First-principles data

PET-MAD-S 1.6 (machine-learned potential) gives TaNb3 (Fm-3m) a volume per atom of 18.2 A^3/atom.
PBE+D3(BJ) gives a 2D slab of β-GaSe (No. 194) (4 ML) an average nearest-neighbour interatomic distance of 2.460 Å, a thickness t measured between outermost atomic centres of 28.73 Å and an avg. interlayer spacing of 7.977 Å.
DFT (PBEsol) predicts that BaIr₂P₂ (No. 139) has a unit cell dimension a of 3.940 Å and a unit cell dimension c of 12.51 Å. In experiments on it, a = 3.946, c = 12.572 Å (ThCr2Si2-type tetragonal, ceramic, 300 K, powder XRD).
DFT (PBEsol) gives the neutral N vacancy (next to 3 Hf and 2 Mo) in HfMoN₂ (No. 187) (supercell of 32 atoms) an electronic density of states near the Fermi level (within about 0.4 eV) of 0.418 states/eV per atom.